Computed values

tetragonal BaTiO3 in P4mm, -1% uniaxial strain along [001] by RPBE → calculated minimum direct band gap 2.225 eV; vs measured: unstrained BaTiO3 (tetragonal, P4mm): smallest direct gap = 3.05 eV (single crystal, 298 K, from k^2 extrapolation, optical absorption edge)
Sr2AlNbO6 in P4/mmm by HSE06@PBE → calculated minimum direct band gap 3.084 eV
ZnF2 in Fm-3m by GW (G₀W₀@PBE) → calculated minimum direct band gap 6.811 eV; vs measured: ZnF2 (P42/mnm): band gap = 7.0 eV
B3 magnesia by GGA-PBEsol → calculated minimum direct band gap 3.500 eV; vs measured: MgO (rock-salt, Fm-3m): band gap = 7.8 eV (approximate)
SnHfCl₈ in P2, No. 3, -4.5% uniaxial deformation along [100] by PBE0@PBE → calculated minimum direct band gap 4.666 eV
Mg₂STe in P3m1, No. 156, under biaxial strain of +1% in the (0001) plane by GLLB-SC → calculated minimum direct band gap 3.598 eV
SrGeS₂ in Pmc2₁, No. 26 by PBE0@PBE → calculated minimum direct band gap 1.901 eV
PdCs₂C₂ in P-3m1, No. 164 by r²SCAN → calculated minimum direct band gap 1.880 eV
α-germanium monoselenide in Pnma, No. 62 by HSE06 → calculated minimum direct band gap 1.481 eV; vs measured: smallest direct gap = 1.15 eV (single crystal, room-temperature absorption)
AlInO₃ in C2/m, No. 12 by HSE06@PBE → calculated minimum direct band gap 3.575 eV
Be3CdO4 in Pm, on the lattice of Be3ZnO4 by LDA → calculated minimum direct band gap 2.563 eV
Bi₃SbSe₂Te₄, 2D sheet, -0.75% in-plane biaxial strain by GGA-PBEsol → calculated minimum direct band gap 1.117 eV